## YCrB4 (space group Pbam)
PBEsol results
modulus of rigidity: 217 GPa
Young's modulus (Y): 491 GPa

## Ga16Al16BiAs31 (space group Fmm2, #42)
r2SCANh results
theoretical band gap: 1.84 eV

## AgZn2AlS4 (space group I-42m, #121), face: (1 1 0)
a search for surface states (r2SCAN) results
theoretical energy range of the band gap covered by surface states: 0.06 eV
theoretical in-gap extent of occupied surface states above the bulk VBM: 0.06 eV
theoretical energy depth to which empty surface states extend into the bandgap: 0.00 eV

## Fe2AlO6 (space group P321)
r2SCAN results
bulk modulus K: 200 GPa

## Heusler Co2MnGe
r2SCAN results
formation energy from the elements: -0.27 eV/atom
expt.: formation enthalpy = -127 kJ/mol, or -0.328 eV per atom (give or take 0.031, at 298 K, by direct synthesis calorimetry)

## Li2MgSi (space group P-43m, #215)
r2SCAN results
lowest antisite pair formation energy: 0.18 eV

## BeGa2GeN4 (space group I-42m, #121)
HSE06 results
theoretical band gap: 3.85 eV

## MgPd3 (space group I4/mmm, #139)
BEEF-vdW results
formation energy from the elements: -0.48 eV/atom

## Th3Rh7Be2 (space group R-3m, #166)
r2SCAN results
formation energy from the elements: -0.77 eV/atom

## podlesnoite (BaCa2(CO3)2F2), species: H2O
r2SCAN results
energy liberated on incorporation of H2O: 0.65 eV per molecule
H2O uptake by weight in the first reaction step: 0.00 %

## Ca2Bi (space group I4/mmm)
r2SCAN results
area-weighted mean surface energy from the Wulff construction: 0.58 J m-2
surface area fraction of the dominant form on the equilibrium crystal shape: 31 %
equilibrium crystal shape (ECS) flatness: 1.127
crystal elongation from the Wulff construction: 1
sphericity Ψ of the equilibrium particle shape: 0.92
nanoparticle formation energy (size 5 nm): -0.776 eV/atom

## monoclinic WO2
r2SCAN results
volume per atom: 11.1 Å^3/atom
expt.: volume = 11.09 Å³/atom (diffraction)